Calculated properties

Q: What does DFT (LDA) give for the (001) surface of rutile GeO2 (space group P42/mnm) (5.8 Å film)?
A: The electron affinity (EA) is 5.85 eV.

Q: What does DFT (PBE) give for In (space group Im-3m)?
A: The density of states within about 0.4 eV of the Fermi energy is 0.483 states/eV per atom, the elastic stiffness constant C<sub>11</sub> is 29.12 GPa, the elastic stiffness constant C<sub>12</sub> is 36.80 GPa and the elastic stiffness constant C<sub>44</sub> is 5.33 GPa.

Q: What does DFT (PBE) give for a 2D slab of monoclinic WMoTe<sub>4</sub> (space group C2/m) (1 layer)?
A: The electron affinity (EA) is 3.66 eV.

Q: What does r2SCAN+D3(BJ)-ATM give for the neutral C self-interstitial (C<sub>i</sub>) in orthorhombic Nb<sub>3</sub>CN<sub>2</sub> (space group Amm2) (30-atom cell)?
A: The density of states within about 0.4 eV of the Fermi energy is 0.233 states/eV per atom.

Task: estimate the DFT (PBEsol) result for rock-salt NaBr(001) (space group Fm-3m) (14.8 Å film).
Answer: calculated electronic band gap 4.17 eV
When bulk NaBr (Fm-3m) is measured, the band gap is 7.1 eV.

Task: estimate the DFT (LDA) result for a neutral As monovacancy (V<sub>As</sub>) in lautite (CuAsS) (24-atom cell, from the pure elements).
Answer: formation energy 1.54 eV

Q: What does DFT (PBE) give for monoclinic CuTe<sub>2</sub>Br(010) (space group P2<sub>1</sub>/c) (9.6 Å film)?
A: The mean distance to the closest neighbouring atom is 2.506 Å, the distance between the top and bottom atomic planes of the slab is 8.852 Å and the shortest interatomic distance is 2.364 Å.

Q: What does DFT (PBE) give for trigonal MgCdZn<sub>2</sub>S<sub>4</sub> (space group P3m1)?
A: The calculated electronic band gap is 1.72 eV.